HSE06 run on CaZn2As2 (space group P-3m1) finished: highest principal lattice thermal conductivity at 300 K from the Peierls–Boltzmann equation with the HSE06 hybrid functional = 4.89 W/mK
r2SCAN run on FeZr6Te2 (space group P-62m, no. 189) (remark: the magnetic order is undecided) finished: largest atom-resolved magnetic moment = 1.81 Bohr magnetons, magnetisation μ0M = 0.08 T, absolute value of the spin polarization at EF = 7 %
r2SCAN run on trirutile CoSb2O6, (100) surface plane finished: surface energy σ = 1.43 J m⁻²
r2SCAN+rVV10 run on chalcopyrite AlAgTe2 finished: volumetric mass density = 5.36 g/cm³, ΔE vs. competing phases = -32 meV per atom, atomisation energy per atom = 3.38 eV atom⁻¹
derived from displacements and Berry phases for the dielectric response (r2SCAN+U) run on RbNa2CrO4 (space group P21/m) finished: average frequency of the IR-active modes = 77 cm^-1
r2SCAN run on InCo3N (space group Pm-3m, no. 221) finished: magnetic moment = 0.66 μ_B/atom
r2SCAN+rVV10 run on Ce2K2Se5 (space group Cmce, no. 64) finished: volume = 28.1 Å³ per atom
HSE06 fit to orders, Monte Carlo run on NiO (space group Fm-3m, no. 225), transition: Néel finished: Néel temperature TN from a fit to HSE06 energies of magnetic orderings = 317 K; vs measured: Néel temperature 523 K (bulk)
r2SCAN run on Ga7CdBa2 (space group P-4m2, no. 115) finished: clean-limit λL (r2SCAN, SOC-corrected where applicable) = 59 nm, intrinsic coherence length ξ0 (r²SCAN, SOC-corrected where applicable) = 5587 nm, product λ⟨ω²⟩ of EPC constant and mean square phonon frequency in r2SCAN, with any SOC correction = 79 meV², Allen–Dynes logarithmic average frequency = 12.1 meV
r2SCAN+U with the gap of HSE06, with independent particles run on CuGd3O6 (space group P-1, no. 2) finished: imaginary refractive index k of the film at 365 nm = 0.81, refractive index n of the film at 365 nm = 2.39
r2SCAN+U run on MnMg14CaO16 (space group P4/mmm, no. 123) finished: modulus of rigidity = 122 GPa, elastic modulus = 292 GPa
r2SCAN+rVV10 run on VCu3Se4 (space group P-43m, no. 215) finished: BTE-calculated LTC along the a axis at 300 K using r2SCAN = 7.80 W/mK, r2SCAN lattice thermal conductivity κL in the b direction at 300 K from the phonon Boltzmann equation = 7.80 W/mK, κph ∥ c (300 K, BTE, r2SCAN) = 7.80 W/mK, κ-weighted median phonon MFP (r2SCAN, BTE, 300 K) = 130.3 nm, r2SCAN-BTE orientationally averaged lattice thermal conductivity at 300 K in the isotopically pure limit = 7.98 W/mK, proportion of heat-carrying phonon scattering due to four-phonon interactions in an r2SCAN BTE calculation at 300 K = 13.0 %; vs measured: thermal conductivity 5.79 W/(m K) (295 K, home-made apparatus), thermal conductivity 3.7 W/(m K) (polycrystal, 323 K)
r2SCAN with independent particles and r2SCANh's gap, at 589 nm run on MgLiBN2 (space group I-4m2, no. 119), gap: own, wavelength: 589, thickness: 500 finished: real part of the refractive index at 589 nm (provided the direct gap exceeds the photon energy) = 1.774, birefringence at 589 nm (if below the direct band gap) = 0.262
r2SCAN+rVV10 run on Tl4As2O7 (space group P-3m1, no. 164) finished: modulus of rigidity = 18 GPa, elastic modulus = 47 GPa
r2SCAN+U run on weberite-type U2Ba2O7 (remark: without scattering by spins) finished: κph,a (300 K, r2SCAN+U BTE) = 1.62 W/mK, b-axis lattice thermal conductivity κl at T = 300 K from Boltzmann transport theory at the r²SCAN+U level = 1.71 W/mK, lattice thermal conductivity along the c axis at 300 K (BTE, r2SCAN+U) = 1.58 W/mK, r2SCAN+U Boltzmann-transport lattice thermal conductivity κl along the highest-κ direction at 300 K = 1.71 W/mK, κl,avg (300 K, isotopically pure, BTE, r²SCAN+U) = 1.64 W/mK
r2SCAN+DMFT at 600 K with a fixed double counting, paramagnetic, with an assumed rate for phonons run on Co2Fe8Si (space group C2/m, no. 12) finished: DMFT-calculated specific electrical resistance at 600 K = 99 μΩ·cm, Seebeck coefficient S of the paramagnetic phase at T = 600 K from DMFT = -1 μV K⁻¹
r2SCAN run on Ir4Ca3Si4 (space group I-43m, no. 217) finished: volume = 18.6 Å³ per atom; vs measured: volume 18.55 Å³/atom (diffraction)
r2SCAN run on Hf2S (space group P6_3/mmc, no. 194) finished: color coordinate difference a* − b* = -1.5
r2SCAN run on Rh5LaAs2 (space group Immm, no. 71) finished: ρph(300 K) along the best-conducting direction (r2SCAN, SOC-corrected where applicable) = 26.54 μΩ·cm
r2SCAN+U run on Ga2VO4 (space group Imma) finished: magnetic moment = 0.00 μ_B/atom
Boltzmann equation in the hybrid HSE06 run on Mg2SeS (space group R-3m), temperature: 300 finished: κl,avg (HSE06, T = 300 K) = 5.1 W/mK, lattice contribution to the thermal conductivity at 300 K, minimized over direction (Boltzmann equation, HSE06 hybrid functional) = 5.10 W/mK, max/min LTC anisotropy at 300 K (DFT-HSE06 + BTE) = 1.00, mean fractional phonon linewidth ⟨Γ/ω⟩ at T = 300 K from HSE06 = 2.5 %, fractional contribution of the wave-like channel to κph at T = 300 K (BTE, HSE06 force constants) = 4.18 %
HSE06 run on MgHfO3 (space group R-3) finished: calculated energy band gap = 6.77 eV
r2SCAN with the coupling to phonons run on Ni2CuSi4 (space group R-3m) finished: Sommerfeld coefficient γ (r2SCAN, SOC-corrected where applicable) = 5.07 mJ/(mol K²)
Boltzmann equation in r2SCAN run on Zr8O2N3 (space group R-3m, no. 166), temperature: 300 (remark: without scattering by electrons; metallic, and in good metals electrons carry most of the heat; the lattice part leaves out scattering by electrons, so may be too high) finished: r²SCAN-calculated mean κph at 300 K = 16.9 W/mK, lowest directional κL at 300 K (r2SCAN, phonon BTE) = 12.15 W/mK, r2SCAN Boltzmann-transport lattice thermal conductivity anisotropy (highest/lowest direction) at 300 K = 1.58